Within r2SCAN meta-GGA, TiIr (Pm-3m) is found to have a density of 13.31 g/cm³, a cohesive energy of 6.73 eV/atom and a states at Fermi level of 0.943 per eV per atom. Within r2SCAN meta-GGA, KAlTi3O8 (Cm) is found to have a formation energy of -3.19 eV/atom. PbTeSe3 (P21/c) was studied in r²SCANh, where its magnetic moment equals 0.00 μB/atom. Within r2SCAN meta-GGA, cuprite (Cu$_2$O) is found to have a volume of 12.9 Å³/atom. In experiments on it, the volume is 12.97 Å³/atom (diffraction). Within r2SCAN meta-GGA, the (010) facet of RhScO$_3$ (P2$_1$/c) (remark: may be polar) is found to have a surface energy of 2.01 J/m2. Within r²SCAN+rVV10, a neutral vacancy on the Zn sublattice in chalcopyrite ZnSiSb$_2$ is found to have a change of the net moment by a vacancy of 0.00 μB. Within r2SCAN meta-GGA, Ni at an interstitial site in L12 Al$_3$Ti is found to have a binding energy of one added Ni atom of -0.96 eV, a volume that one added Ni atom takes up of 15.0 Å³ and a change of the cell's net moment with one Ni atom added of 0.00 μB. Within G₀W₀@r²SCAN, ScBiO$_3$ (R3c) (start: r²SCAN) is found to have a least direct gap by G0W0 from r2SCAN of 4.69 eV and an excess of the least direct gap over the band gap by G0W0 from r2SCAN of 0.12 eV. FeMo$_4$Ta$_5$ (P4/mmm) (pH: 1) was studied in a Pourbaix diagram (r²SCAN, with tabulated energies of ions and oxides), where its driving force to decompose in water at pH 1 and 0.3 V equals 3.38 eV per atom, its share of its atoms other than O and H that dissolve or leave as gas at pH 1 and 0.3 V equals 10 % and its volume of the solids with oxygen that it turns into at pH 1 and 0.3 V, over its own equals 2.4. Within PET-MAD, in a cluster expansion on structures that the potential relaxed and DFT didn't, Al$_6$Cu$_4$La (P$\bar{6}$m2) (pair: Al Cu) (remark: or higher) is found to have a temperature of full disorder by a learned potential's cluster expansion of 4000 K. Within r2SCAN meta-GGA, the (100) facet of Nb$_2$TiZnPb$_4$O$_{12}$ (Pm) is found to have a surface energy of 0.83 J/m2. The (116) surface of MnNi2 (I41/amd) was studied in r2SCAN meta-GGA, where its surface energy equals 2.11 J/m2. Within r²SCAN+rVV10, the (0001) facet of As$_2$SeS$_2$ (R$\bar{3}$m) is found to have an ionization potential of 5.88 eV. rock-salt CdSe was studied in r²SCAN+rVV10, where its density equals 7.03 g/cm³, its cohesive energy equals 2.68 eV/atom and its states at Fermi level equals 0.043 per eV per atom. Experiment gives CdSe (P63mc) a cohesive energy of 484 kJ/mol (heats of formation). Experiment gives CdSe (hexagonal, P63mc) a density of 5.655 g/cm³ (single crystal, 298 K). Within r²SCAN+U, Fe$_8$O$_9$ (P$\bar{1}$) is found to have a density of 5.47 g/cm³ and an energy above competing phases of 46 meV/atom. SiTe (Cmc21) was studied in HSE06 hybrid DFT, where its theoretical least direct gap equals 1.07 eV. Within r²SCAN+rVV10, BeLi$_2$SiO$_4$ (Pc) is found to have a volume of 8.7 Å³/atom. When it is measured, the volume is 8.88 Å³/atom (diffraction). BiAu (Pmma) was studied in r²SCAN+rVV10, where its volume equals 24.6 Å³/atom. The (010) facet of PrCN$_2$F (Cmcm) was studied in band alignment in G0W0 (on r²SCAN's bands) (remark: about 1.6 eV less on a face of like energy; 4f levels left out), where its ionisation energy by G0W0 at the most stable face equals 7.87 eV and its electron affinity by G0W0 at the most stable face equals 2.73 eV. Within r2SCAN meta-GGA, Pd$_8$Tm$_3$Sb$_4$ (Fm$\bar{3}$m) is found to have a formation energy of -0.88 eV/atom. CuBaBr$_3$ (P2$_1$/c) was studied in r²SCAN+rVV10, where its magnetic moment equals 0.00 μB/atom. Within r²SCAN+rVV10, Bi$_2$W$_3$O$_{16}$Te$_2$ (C2/c) is found to have a shear modulus of 47 GPa and a Young's modulus of 115 GPa. Within r²SCAN+U, the (001) surface of Ba8Ca8Mo7SeF56 (P1) is found to have a surface energy of 0.45 J/m2. In$_2$Ag$_2$GeS$_6$ (Cc) was studied in the study of doping limits (r²SCAN+rVV10, against HSE06's band edges), where its n-type doping limit below the conduction-band bottom equals 0.17 eV and its p-type doping limit above the valence-band top equals 0.66 eV.